Ca2PdCuP2 in P-6m2 by r²SCAN => C33 111.5 GPa, C44 37.17 GPa, VRH Poisson's ratio 0.286, polycrystalline longitudinal sound velocity 5.569 km s⁻¹, transverse elastic wave velocity in the polycrystal 3.049 km s⁻¹, Debye temperature ΘD from the average sound velocity 378.1 K
K2PdClBr3 in Amm2 by GGA-PBEsol (remark: doubtful) => total (electronic + ionic) dielectric constant 5.7
ilmenite NiTiO3 in R-3, -1.5% uniaxial strain along [0001] by r²SCAN (remark: not the ground state) => net magnetization 0.40 μB per atom [experiment: unstrained NiTiO3 (R-3): saturation moment per atom = 0.446 μB (in a saturating field, 1.5 K, pulsed-field magnetisation)]
ordered CuIn0.5Ga0.5SeS in Fmm2 by GGA-PBEsol (remark: without LO-TO splitting) => ω_max(Γ) 324 1/cm
MgZnSn2As4 in I-4, +1% biaxial strain in the (100) plane by r²SCAN => unit-cell parameter c 12.02 angstrom, mass per unit volume 4.874 g/cm3, ⟨dNN⟩ 2.539 angstrom, minimum first-shell distance around Zn 2.489 angstrom, longest Zn bond length in the first coordination shell 2.490 angstrom, (100) out-of-plane strain -1.104 %
YInGaAlN4 in Pm by r²SCAN+D3(BJ) => total (electronic + ionic) dielectric constant 11.5
CaTiCu2Ge in I-4m2 by GGA-PBEsol => intrinsic resistivity at 300 K 54.4 μΩ·cm
In2GaAs2Sb in P1 by r²SCAN => largest normal-mode wavenumber at the simulation cell's Brillouin-zone center 244.7 1/cm
LaPtAsO6 in P312 by vdW-DF-cx => atomic volume 13.2 Å^3/atom
TaMoSi2 in Pmm2 by PET-MAD-S 1.6 (machine-learned potential) (remark: doubtful: it relaxed to a cell whose proportions differ from the given one's by over 8%) => frequency of the lowest Γ-point optical mode (negative values denote imaginary frequencies) 140.3 1/cm
wurtzite ZnSe, -0.5% uniaxial strain along [11-20] by GGA-PBEsol (remark: doubtful) => total (electronic + ionic) dielectric constant 9.9 [experiment: unstrained ZnSe (F-43m): static permittivity = 8.7]
stannite Cu2HgSnSe4 in I-42m by HISS => theoretical lowest direct bandgap 0.665 eV [experiment: band gap = 0.17 eV (stannite, 300 K, direct)]
KAuS2 in P4/mbm by HSE06 => theoretical electronic band gap 2.06 eV
Ni4Au in C2/m by EAM (force field) => largest normal-mode wavenumber at the simulation cell's Brillouin-zone center 287.9 1/cm
MgS in P42/mnm, +2% biaxial strain in the (110) plane by HSE06+BSE => n(589 nm) with excitonic effects 2.245 [experiment: unstrained MgS (Fm-3m): refractive index = 2.271 (at 589 nm, 298 K)]
LiAg3O2 in Pn-3m by r²SCAN => formation energy from the elements -0.28 eV/atom
La2PdSn in P4/mmm by GGA-PBEsol => atomic volume 25.9 Å^3/atom
Mg2YSi2 in P4/mmm, -1.6% biaxial strain in the (001) plane by PET-OMAD-S (machine-learned potential) => frequency of the lowest Γ-point optical mode (negative values denote imaginary frequencies) 137.7 1/cm
Mg4Cd3O7 in I4/mmm by PET-OMAD-S (machine-learned potential) (remark: without LO-TO splitting) => ω_max(Γ) 634 1/cm
LiF2H in P63/mmc by GGA-PBEsol => formation energy from the elements -2.38 eV/atom [experiment: LiF2H (R-3m): formation enthalpy = -225.22 kcal/mol (298 K)]
Ti6Rh2MnCo3 in I4mm by MACE-MPA-0 (machine-learned potential) => formation energy from the elements -0.52 eV/atom
K2Li4BiAs in Pmm2 by RS-DDH => theoretical electronic band gap 1.06 eV
GaAlIn2NAs3 in Pmm2 by HSE06 => atomic volume 22.0 Å^3/atom
ordered Cd0.25Zn0.75Se0.75Te0.25 in P3m1 by LDA (remark: without LO-TO splitting) => ω_max(Γ) 232 1/cm
ScTi2RuN in I4/mcm by GGA-PBEsol => DOS near EF (about ±0.2 eV) 0.943 states/eV per atom
γ-TaNO, +2.4% biaxial strain in the (100) plane, other dimensions held by HSE06 => theoretical electronic band gap 3.02 eV [experiment: unstrained TaNO (C2/m): optical gap = 2.15 eV (roughly, at an unstated temperature)]
Zr2Mo2CN3 in Cmmm by SCAN (remark: doubtful: it includes the strain energy of another functional's geometry) => formation energy from the elements -0.91 eV/atom
SrCd3In6O12Te in R3m by r²SCAN => largest normal-mode wavenumber at the simulation cell's Brillouin-zone center 651.9 1/cm, mixing enthalpy with respect to I-43m Sr4In6O12Te and I-43m Cd4In6O12Te 1.652 meV per atom
CdSiF6 in R-3 by GGA-PBEsol => atomic volume 12.6 Å^3/atom
BeZnTe2 in P-4m2, +0.75% uniaxial strain along [001] by PBEsol on HSE06 bands+SOC => isotropic average of the electron mobility at T = 300 K 271.4 cm2/V·s, longitudinal electron mobility (parallel to stress, 300 K) 352.2 cm2/V·s, μn (⊥ stress, avg., 300 K) 231.0 cm2/V·s, p-type carrier mobility at 300 K (orientational average) 270.4 cm2/V·s, hole mobility parallel to the applied stress at 300 K 223.8 cm2/V·s, 300 K mobility of holes averaged over directions perpendicular to the stress 293.7 cm2/V·s
KCu2SbSe4 in I-42m by r²SCAN => theoretical electronic band gap 0.26 eV
AuCu3Li4 in P4/mmm by GGA-PBEsol => C33 78.51 GPa, C44 42.74 GPa, VRH Poisson's ratio 0.291